Formula; Space group; Method; V/N [Å³/atom]; lab value
TiC; #187; GFN1-xTB (tight binding); 10.5; TiC (Fm-3m): volume 10.13 Å³/atom (diffraction)
BaSrTiS4; P21/m; r2SCAN meta-GGA; 27.4; -